First-principles data

compound, symmetry, system, theory, remark, ionization energy [eV], experiment
molybdenum ditelluride (MoTe₂), -, sheet, HSE06@PBE, -, 4.94, -
GeSiN2O, Cm, "(010) surface, 6.0 Å film", PBE+D3(BJ), -, 6.44, -
MnReS₄, #2, "sheet, 1 layer thick", DFT-LDA, -, 5.88, -
In₃Ga₃S₂Se₄, -, sheet, GGA-PBEsol, doubtful, 6.04, -
LiZnN, F-43m, "(110) surface, 10.3 Å film", GGA-PBE, -, 3.67, -
brookite titanium dioxide, #61, "(010) facet, 13.9 Å thick", GGA-PBE, -, 7.74, TiO2 (phase not stated): ionisation energy 7.3 eV
CdZn3O4, Cm, "(010) surface, 5.0 Å film", GGA-PBEsol, -, 5.95, -
alpha-germanium selenide, #62, "sheet, 2-layer", GGA-PBE, -, 4.50, "GeSe (orthorhombic layered, Pnma): ionisation energy 5.48 eV (XPS)"
Na4ZnCdS4, I222, "(001) surface, 21.8 Å film", r2SCAN meta-GGA, -, 5.05, -
corundum-type rhodium(III) oxide, -, "(0001) facet, 6.9 Å thick", GGA-PBE, -, 4.86, -
WMoO₆, #6, "sheet, 2-layer", r2SCAN meta-GGA, doubtful, 9.13, -
zinc-blende SiGe, -, "(110) facet, d_slab = 7.8 Å, hydrogen termination", GGA-PBE, -, 4.33, -
Ge₂SSe, #11, "sheet, 1 layer thick", DFT-LDA, -, 5.07, "Ge2SSe (alloy, Pnma): ionisation energy 5.6 eV (XPS)"
double perovskite cesium sodium indium chloride, -, "(110) facet, 7.4 Å thick", PBEsol+D3, -, 6.71, -
calcium magnesium silicide (CaMgSi), #62, "(010) facet, 4.4 Å thick", GGA-PBE, -, 1.95, -
CsRbI₂, -, "(11-20) film, film thickness ~11 Å, {110}-oriented with respect to the parent cubic axes, K in place of the outermost Rb", DFT-LDA, -, 5.48, -
CdCl2-type NiCl2, R-3m, "sheet, 4 layers", DFT-LDA, -, 6.54, -
GeSb2Se4, R3m, "sheet, 1 layer", DFT-LDA, doubtful, 5.92, -
wolframite-type magnesium tungstate, -, "(010) facet, 11.5 Å thick", GGA-PBE, -, 6.99, -
HgTiN₂, #156, "(112̄0) facet, 5.1 Å thick", DFT-LDA, -, 4.97, -
CsCdBr3, P63/mmc, "(10-10) surface, 6.6 Å film", RPBE, -, 5.68, -
hexagonal GST124, -, "sheet, 1 layer thick", PBE+D2, -, 4.87, -
ZrSnSe₄, #74, "(110) facet, 5.4 Å thick", GGA-PBE, -, 5.64, -
w-boron nitride, -, "(101̄0) facet, 6.6 Å thick", HSEsol, -, 6.53, -
InGa₄As₃Sb₂, #8, "(010) facet, 4.2 Å thick", GGA-PBEsol, -, 5.05, -
MgZnCl₄, #12, "sheet, 1 layer thick", PBE0@PBE, -, 9.37, -
2H-tungsten ditelluride, -, "sheet, 2-layer", PBE0@PBE, -, 5.16, -
In2S3, R-3c, "(10-11) surface, 11.0 Å film", HSE06@PBE, -, 7.04, -
GaAl₂P₂As, #44, "(010) facet, 5.9 Å thick", HSE06@PBE, -, 5.89, -
cobalt chloride (CoCl₂), #164, "sheet, 1 layer thick", HSEsol, -, 7.97, -
PtSeTe, -, sheet, HSE06@PBE, doubtful, 5.78, -
HfTiO4, I-4m2, "(100) surface, 5.9 Å film", HSE03, -, 7.54, -